Q: What does hybrid DFT (HSE06) give for rock-salt RbBr in Fm-3m (remark: of the electrons alone, at long wavelengths)?
A: The real part of the refractive index is 1.54 and the optical birefringence is 0.000.
Experiment gives it a refractive index of 1.553 (single crystal, at 589 nm, 298 K).

Task: estimate the DFT (LDA) result for Nb4Sr5O15 in P-3c1 (remark: of the electrons alone, at long wavelengths).
Answer: real part of the refractive index 2.23 and optical birefringence 0.148

Q: What does HSE06+D3 give for monoclinic Mo3Al2O12 (remark: D3 may have made this false; of the electrons alone, at long wavelengths)?
A: The real part of the refractive index is 1.74 and the optical birefringence is 0.0206.

Task: estimate the r2SCAN+D3 result for cubic BaZrO3 in Pm-3m (remark: of the electrons alone, at long wavelengths).
Answer: real part of the refractive index 2.12 and optical birefringence 0.000

Q: What does r2SCAN with independent particles and HSE06's gap, at 589 nm give for sillenite Bi12GeO20 (r2SCAN-optimized structure)?
A: The real part of the refractive index is 2.42 and the optical birefringence is 0.000.
In experiments on it, the refractive index is 2.55.

Task: estimate the HSEsol result for scheelite WSrO4 in I4_1/a (remark: of the electrons alone, at long wavelengths).
Answer: real part of the refractive index 1.82 and optical birefringence 0.00955
Experimentally, it has a refractive index of 1.8618 (at 589 nm, in the basal plane).

Task: estimate the RPBE result for paratellurite (TeO2) (remark: of the electrons alone, at long wavelengths).
Answer: real part of the refractive index 2.20 and optical birefringence 0.127
As measured, it has a refractive index of 2.35 and a size of the birefringence of 0.16 (paratellurite, single crystal, at 589 nm).

Task: estimate the DFT (PBE) result for ZnBaF4 in Cmc2_1 (remark: of the electrons alone, at long wavelengths).
Answer: real part of the refractive index 1.58 and optical birefringence 0.0396
Experiment gives it a refractive index of 1.507 (at 1060 nm, middle principal value).

Q: What does DFT (PBE) give for ZnTe in F-43m (remark: of the electrons alone, at long wavelengths)?
A: The real part of the refractive index is 3.01 and the optical birefringence is 0.000.
Experiment gives it a refractive index of 2.71 (zincblende, single crystal, at 5100 nm, wedge exit angles).

Q: What does revPBE give for BaZnP2O7 in P-1 (remark: of the electrons alone, at long wavelengths)?
A: The real part of the refractive index is 1.67 and the optical birefringence is 0.0730.

Task: estimate the HSEsol result for KTP-type RbTiO5As (remark: of the electrons alone, at long wavelengths).
Answer: real part of the refractive index 1.82 and optical birefringence 0.0887
Experimentally, it has a refractive index of 1.8846 (single crystal, at 1064 nm, greatest principal value, 293 K) and a size of the birefringence of 0.0782 (at 1064 nm).

Task: estimate the revPBE+D3 result for inverse perovskite BaLiF3 (remark: of the electrons alone, at long wavelengths).
Answer: real part of the refractive index 1.61 and optical birefringence 0.000
In the lab, BaLiF3 (Pm-3m) shows a refractive index of 1.5 (at 589 nm).